At the hybrid DFT (HSE06) level, the (001) surface of Zr2CoGe [P21/m] (20.6 Å film) (remark: doubtful: it includes the strain energy of another functional's geometry) shows a surface energy of 1.73 J/m².
According to r2SCAN+D3(BJ), In5Ga3Te2Se4S2 [Pm] has a volume of 28.4 Å³ per atom.
At the DFT (r2SCAN) level, neutral V_Ca in Ca3SiO5 [P6_3mc] (cell size N_atoms = 36) (remark: doubtful) shows a net spin moment of the cell of 2 μB.
According to DFT (LDA), Te substituting for Mg (12-fold site) in MgB7 [C2/m] (1 in 8) (remark: doubtful: it includes the strain energy of another functional's geometry) has a substitution energy of 7.99 eV.
At the DFT-PBEsol level, hexagonal HoH3O3 shows a largest spin moment on one atom of 3.902 μB.
At the DFT-PBEsol level, PbSi4 [Imm2] shows a calculated band gap of 0.00 eV.
According to DFT (r2SCAN), the (11-20) surface of TlCdAsBr6 [P312] (13.9 Å film) has a calculated band gap of 3.22 eV.
According to rVV10, GeSe [R-3m] has an energy of formation of -0.24 eV per atom. Experimentally, GeSe (Pnma) has a formation enthalpy of -50.3 kJ/mol (298.15 K).
According to HSE03, Ga_B in CuAl2-type Cr2B (substituted fraction x = 1/8) has a density of states within about 0.4 eV of the Fermi level of 0.550 states/eV per atom.
According to DFT-PBEsol, kesterite SnZnAgCuS4 has a bulk modulus of 73 GPa.
At the optPBE-vdW level, neutral C_i in MoTi3Si4 [Pmmm] (cell size N_atoms = 32) shows a density of states within about 0.4 eV of the Fermi level of 0.611 states/eV per atom.
At the vdW-DF3-opt1 level, W_Nb (site 3 of 3) in Nb4Ti2N3 [Cm] (substituted fraction x = 1/12) (remark: doubtful: it includes the strain energy of another functional's geometry) shows a substitution energy of 0.81 eV.
At the optPBE-vdW level, Pd substituting for Ni (site 2 of 2) in Ni2CuAl4 [C2/m] (12.5% Pd) (remark: doubtful) shows a density of states within about 0.4 eV of the Fermi level of 0.307 states/eV per atom.
At the DFT-PBEsol level, the (10-10) facet of Ga2Ni2YMg [P-3m1] (14.4 Å thick film) shows a density of states within about 0.2 eV of the Fermi level of 0.660 states/eV per atom.
According to DFT-PBEsol, CoAl7Ir8 [Cmmm] (middle pair) (remark: doubtful) has an interaction energy of the pair (negative for attraction) of 0.127 eV.
According to PET-OMat-S (machine-learned potential), Ba4Si2Te7S [Pm] has an energy of formation of -1.15 eV per atom.
According to hybrid DFT (HSE06), neutral V_Pd (site 1 of 3) in Pd5Te [Cmmm] (cell size N_atoms = 36) has a density of states within about 0.4 eV of the Fermi level of 0.465 states/eV per atom.
According to hybrid DFT (HSE06), the (11-20) facet of Ga3AuSc2 [P3m1] (4.3 Å thick film) (remark: doubtful) has a density of states within about 0.2 eV of the Fermi level of 0.478 states/eV per atom.
According to BEEF-vdW, the (001) facet of Mo3W4 [C2/m] (5.2 Å thick film) has a work function of 4.22 eV.
According to MACE-MPA-0 (machine-learned potential), AlMg2NaSeS3 [Cm] has a volume of 24.1 Å³ per atom.
At the r2SCAN+SOC level, the (101) surface of MgSc5Pt4 [P4/mmm] (9.8 Å film) (remark: doubtful: it includes the strain energy of another functional's geometry) shows a surface energy of 1.69 J/m².
At the hybrid DFT (HSE06) level, the (110) surface of CsPSSe2 [Immm] (17.0 Å film) shows a calculated smallest direct gap of 2.527 eV.
According to hybrid DFT (HSE06), Ca3AsP2 [P-62m] has a calculated widest gap near the Fermi level of 0.899 eV and a calculated gap between filled and empty levels of 0.899 eV.
At the PET-OMat-S (machine-learned potential) level, Gd2Tl [P63/mmc] shows a volume of 29.3 Å³ per atom. Experimentally, it has a volume of 28.34 Å³/atom (diffraction).